Cs2CrO4 [Pnma] by BLYP -> formation energy -2.17 eV/atom [experiment: formation enthalpy = -2.116 eV/atom (298 K)]
rock-salt EuS [Fm-3m] by PBE0 (remark: without LO-TO splitting) -> highest zone-center phonon 169 cm-1 [experiment: zone-centre TO phonon = 186.5 cm⁻¹ (cubic, 2 K, IR measurement)]
Zn2MoO4(TeO3) [P2_1, #4] by r2SCAN+rVV10 -> cohesive energy 4.61 eV per atom
cubic Laves phase NdIr2 by HSE06+D3 -> lattice constant a 7.521 Å [experiment: a = 7.605 Å (C15 Cu2Mg type)]
CrSb2 (chromium diantimonide) [Pnnm, #58] by BLYP -> spin moment of Cr 2.72 μB [experiment: ordered moment = 1.94 μB (marcasite, for Cr, neutron diffraction)]
RbAuI3 [C2/m, #12] by PBE+D3 -> formation energy -0.65 eV/atom
L12 Cu3Au [Pm-3m] by RPBE -> bulk modulus 125 GPa [experiment: bulk modulus = 152 GPa]
cubic perovskite CsCaCl3 [Pm-3m], on the r2SCAN+rVV10 structure by G₀W₀@PBE -> calculated band gap 8.18 eV
SrMg3SiN4 [I4_1/a, #88] by HSE06+D3 -> calculated band gap 4.06 eV [experiment: optical gap = 3.9 eV (tetragonal, UCr4C4-type)]
bismuthinite (bismuth sulfide) [Pnma, #62] by revTPSS -> bulk modulus 33 GPa [experiment: bulk modulus = 36.6 GPa (pressure-volume equation of state)]
Na2CdGe2S6 [Cc] by r2SCANh -> lattice constant a 7.340 Å, lattice constant b 12.674 Å, lattice constant c 11.638 Å, cell angle β 98.73 degrees
Cs2CdSn3Se8 [P2_12_12_1, #19] by RPBE (remark: it relaxed far from the starting structure) -> volume 43.9 Å³/atom [experiment: volume = 33.44 Å³/atom (293 K, diffraction)]
BaZnP2O7 [P-1] by GGA-PBE -> calculated least direct gap 4.40 eV
Cs2PdSe8 [I4_1/acd, #142] by vdW-DF3-opt2 -> lattice constant a 14.932 Å, lattice constant c 12.775 Å
InN (indium nitride) by r2SCAN, at 300 K with vibrations -> volume 15.7 Å³/atom [experiment: volume = 15.39 Å³/atom (diffraction)]
Al2W3O12 [Pbcn] by revTPSS (remark: without LO-TO splitting) -> highest zone-center phonon 1036 cm-1
Be (beryllium) [P6_3/mmc, #194] by PET-OMAD, harmonic, on a structure that the potential relaxed and DFT didn't (remark: without LO-TO splitting) -> highest zone-center phonon 701 cm-1
YbAgGe [P-62m] by r²SCAN -> lattice constant a 7.108 Å, lattice constant c 4.239 Å [experiment: a = 7.05, c = 4.14 Å (ZrNiAl type, 298 K)]
α-cobalt orthosilicate by PBE+D3 (remark: D3 may have made this false) -> formation energy -1.54 eV/atom [experiment: formation enthalpy = -353 kcal/mol, or -2.19 eV/atom (single crystal, 298 K)]
hcp yttrium by r2SCAN0 (remark: in its own antiferromagnetic order) -> magnetic moment 0.00 μB/atom
C15 LuRh2 [Fd-3m, #227] by rev-vdW-DF2 -> formation energy -0.73 eV/atom
Cs3Sb2Br9 [P-3m1], on the r2SCAN+rVV10 structure by QSGW with the vertex -> calculated band gap 3.54 eV [experiment: optical gap = 2.66 eV (powder, exciton absorption peak)]
Li2GeO3 [Cmc21] by optB88-vdW -> volume 10.8 Å³/atom [experiment: volume = 10.66 Å³/atom (diffraction)]
AlB2-type magnesium diboride by optB86b-vdW (remark: the same as without the splitting, since it is a metal in optB86b-vdW) -> highest phonon at Γ with LO-TO splitting 682 cm⁻¹